First-principles data

C6H6N4Ni in Pbcn by r²SCAN+rVV10 → electron effective mass 1.30 electron masses
NiZnSrF6 in P-31c by r²SCAN+U → magnetic moment 0.22 μB per atom
CuPtCa2N in P4/mmm by r2SCAN meta-GGA → mean Bader charge (Ca) 1.42 e, mean Bader charge (Pt) -1.50 e, mean Bader charge (Cu) 0.30 e, mean Bader charge (N) -1.63 e
AlGaAuCa in Cmc2_1 by r2SCAN meta-GGA → elastic constant (C44) 51.8 GPa, elastic constant (C55) 69.5 GPa, elastic constant (C66) 40.5 GPa
double perovskite WFeCa2O6 in P2_1/c by r²SCAN+U → electrons per atom (filled shells, Fe 3d) 6.1, band centre from the valence band top (filled shells, Fe 3d) -3.51 eV, electrons per atom (filled shells, W 5d) 3.0, band centre from the valence band top (filled shells, W 5d) -5.97 eV, electrons per atom (filled shells, O 2p) 5.1, band centre from the valence band top (filled shells, O 2p) -4.02 eV
ZnAg8 in I4/mmm by r2SCAN meta-GGA → unscreened plasma energy of free electrons 8.29 eV, least unscreened plasma energy over polarisations 8.15 eV, plasmonic quality −ε1/ε2 at 633 nm 9.5, sunlight absorbed by an opaque piece 8 %, daylight through a 10 nm film 54 %, width of hyperbolic range 0.00 eV
AuMg2Ba8 in C2/m by r2SCAN meta-GGA → states at Fermi level with spin-orbit coupling 0.81 per eV per atom
RbCaPSe4 in P21/m by r²SCAN+rVV10 shifted to the HSE06 gap → refractive index at 589 nm (at 37° from c) 2.27, refractive index at 589 nm (along b) 2.38, refractive index at 589 nm (at 19° from a) 2.40
Sm2CoGa8 in P4/mmm by r2SCAN meta-GGA → colour CIELAB (L*) 83, colour CIELAB (a*) 2, colour CIELAB (b*) 2, colour CIELAB (C*) 3
TcInI6 in C2/m by HSE06 hybrid DFT → calculated least direct gap 1.52 eV
Rh2PdTe2 in Ibam by r2SCAN meta-GGA → electrons per atom (filled shells, Pd 4d) 9.2, band centre from the Fermi level (filled shells, Pd 4d) -3.35 eV, electrons per atom (filled shells, Rh 4d) 8.4, band centre from the Fermi level (filled shells, Rh 4d) -2.32 eV, electrons per atom (filled shells, Te 5s) 1.7, band centre from the Fermi level (filled shells, Te 5s) -12.55 eV
FeRh4AgGa2 in P4/mmm by r2SCAN meta-GGA → mean Bader charge (Fe) 0.78 e, mean Bader charge (Rh) -0.49 e, mean Bader charge (Ag) 0.01 e, mean Bader charge (Ga) 0.58 e
InZnNa2F8 in P2/m by r2SCAN meta-GGA → magnetic moment 0.00 μB per atom
YbP5 in P21/m by r2SCAN meta-GGA → elastic constant (C46) -7.7 GPa
RbCeSn2Cl8 in C2/m by r²SCAN+U → band centre from the valence band top (filled shells, Sn 5s) -4.87 eV, electrons per atom (filled shells, Sn 5p) 1.3, electrons per atom (filled shells, Cl 3p) 5.5, band centre from the valence band top (filled shells, Cl 3p) -2.76 eV
CaPO3 in P2_1/c by r2SCAN meta-GGA → calculated least direct gap 6.12 eV
C16Cl6F4 in P2_1/c by r²SCAN+rVV10 → electrons per atom (filled shells, C 2p) 2.4, band centre from the valence band top (filled shells, C 2p) -5.88 eV, electrons per atom (filled shells, Cl 3p) 5.0, band centre from the valence band top (filled shells, Cl 3p) -3.73 eV, electrons per atom (filled shells, F 2p) 5.1, band centre from the valence band top (filled shells, F 2p) -6.71 eV
BiPS4 (bismuth thiophosphate) in Ibca by r²SCAN+rVV10 → volume 23.9 Å³ per atom; vs experiment: volume = 24.13 Å³/atom (diffraction)
La4Cu2ZnMoO12 in C2/m by r2SCAN meta-GGA → volume 15.0 Å³ per atom
LaCuAs2 in P4/nmm by r2SCAN meta-GGA → resistivity times mean free path along worst axis 571 ×10⁻¹⁶ Ω m²
Al2Zn3Ag in Pmc2_1 by r2SCAN meta-GGA → formation energy 0.04 eV per atom
MoLu2O6 in I-42m by HSE06 hybrid DFT → calculated least direct gap 5.11 eV, calculated band gap with spin-orbit coupling 4.84 eV, calculated least direct gap with spin-orbit coupling 5.08 eV
Pd9Ta2Zr in I4/mmm by r2SCAN meta-GGA → electrons per atom (filled shells, Zr 4d) 2.8, band centre from the Fermi level (filled shells, Zr 4d) -2.92 eV, electrons per atom (filled shells, Ta 5d) 3.7, band centre from the Fermi level (filled shells, Ta 5d) -3.21 eV, electrons per atom (filled shells, Pd 4d) 9.2, band centre from the Fermi level (filled shells, Pd 4d) -3.44 eV
FeSb2F8 in P-1 by r²SCAN+U+rVV10 shifted to the HSE06 gap → onset of direct absorption at 1 per μm 5.54 eV, calculated onset above band gap 1.62 eV, onset of direct absorption at 10 per μm 5.62 eV, direct absorption at 589 nm 0.00 per μm, efficiency of an ideal solar cell 0.5 μm thick by direct absorption 0.0 %
EuNi2As2 in I4/mmm by r2SCAN meta-GGA → resistivity times mean free path along worst axis 14.6 ×10⁻¹⁶ Ω m²
CaSbTe2 in P4/mmm by r²SCAN+rVV10 → interband ε2 (0.5 eV) 19, interband ε2 (0.75 eV) 4.1, interband ε2 (1 eV) 1.4, interband ε2 (1.25 eV) 0.57, interband ε2 (1.5 eV) 0.46, interband ε2 (2 eV) 6.1
SnCaB2S6 in R-3 by r2SCAN meta-GGA → elastic constant (C15) -6.3 GPa
MnPa2S5 in Pbam by r2SCAN meta-GGA → sizes of spin moments (with spin-orbit coupling, Mn) 4.21 μB, sizes of spin moments (with spin-orbit coupling, Pa) 0.62 μB
ZrTlKS3 in P2_1/m by r²SCAN+rVV10 → electron mass (along b) 0.45 m_e, electron mass (along c) 3.3 m_e, electron mass (normal to the bc plane) 6.5 m_e
BiInPo in Pnma by r²SCAN+rVV10 → volume 36.0 Å³ per atom
OsGdB2 in Pnma by r2SCAN meta-GGA → sizes of spin moments (with spin-orbit coupling, Gd) 6.94 μB, net spin moment (with spin-orbit coupling) 6.86 μB per formula unit
SnZn2Mg5 in I4/mcm by r2SCAN meta-GGA → wavelength (dip in reflectance) 470 nm, reflectance (dip in reflectance) 74 %